When a Ta-for-Ti substitution in B1 Rh6 Ti2 (Fm3̄m, cubic) (sublattice concentration 1/8) is calculated with SCAN+rVV10 (remark: doubtful: it includes the strain energy of another functional's geometry), the substitution energy is 0.51 eV.
We ran DFT (LDA) on Cu substituting for Li in LiIrSn4 (Fmmm) (1 in 4) and found that its DOS near E_F (about ±0.4 eV) is 0.256 states/eV per atom.
When Ga4 Pd1 Rh3 Y2 (C222, orthorhombic) is calculated with SG4, the DOS near E_F (about ±0.4 eV) is 0.567 states/eV per atom.
When C6 Ti2 V3 Zr1 (P1̄, triclinic) is calculated with DFT-PBEsol, the DOS near E_F (about ±0.4 eV) is 0.400 states/eV per atom.
We ran MACE-MPA-0 (machine-learned potential) on a neutral vacancy on the Pt sublattice (site 3 of 4) in Ag1 Pt9 V2 (P4/mmm, tetragonal) (pure-element reservoirs, 24-atom supercell) and found that its E_f is 1.73 eV.
When the (112̄0) surface plane of Ge2 Mg4 Pd1 Pt1 (P6̄m2, hexagonal) (10.9 Å thick) is calculated with DFT-PBEsol, the work function Φ is 4.16 eV.
We ran DFT-HSE06 on Ag1 Au1 S4 (P2/c, monoclinic) and found that its formation energy is -0.02 eV atom⁻¹.
We ran DFT-r2SCAN on a neutral Ne interstitial in Au8In3 (C2/m) (33-atom cell) and found that its maximum host-atom displacement Δr_max is 0.699 angstrom.
When Ca5 Ir2 O12 Sr1 (P1, triclinic) is calculated with mTASK, the largest atomic spin magnetic moment is 1.784 μB.
We ran HSEsol on a neutral Ga-on-P antisite defect (next to 4 Al) in Al4 Ga1 In2 P7 (Imm2, orthorhombic) (28 atoms per supercell) (remark: doubtful: the moment doesn't fit the electron count, so bands are partly filled on this k-mesh) and found that its calculated max. energy gap near E_F is 0.523 eV, its calculated electronic gap between occupied and empty levels is 0.000 eV, its total spin magnetic moment of the cell is 1.5 μB and its largest atomic spin magnetic moment is 0.272 μB.
When As1 Bi2 S1 (R3̄m, rhombohedral) is calculated with DFT (LDA), the DOS near E_F (about ±0.2 eV) is 0.499 states/eV per atom and the mean Fermi speed is 8.289 10⁵ m/s.
We ran DFT-PBEsol on B1 Ta1 (Fm3̄m, cubic) and found that its volume per atom is 11.9 Å³ per atom. In experiments on B1 Ta1 (Cmcm), the volume is 11.21 Å³/atom (diffraction).